crystal & symmetry & measured & functional & result \\
\hline
rhombohedral germanium monotelluride & - & - & revPBE & single-crystal elastic constant C33 24.9 GPa; single-crystal elastic constant C44 19.4 GPa; single-crystal elastic constant C66 30.7 GPa \\
metallic lithium (Li) & Im$\bar{3}$m, No. 229 & - & optB88-vdW & single-crystal elastic constant C33 14.9 GPa \\
MgCu$_2$ & Fd$\bar{3}$m, No. 227 & C44 = 42.3 GPa & revPBE+D3 & single-crystal elastic constant C33 165 GPa; single-crystal elastic constant C44 61.0 GPa; single-crystal elastic constant C66 61.0 GPa \\
gray tin (tin) & - & C44 = 36.2 GPa (inelastic neutron scattering) & MS2 & single-crystal elastic constant C33 63.3 GPa; single-crystal elastic constant C44 30.7 GPa; single-crystal elastic constant C66 30.7 GPa \\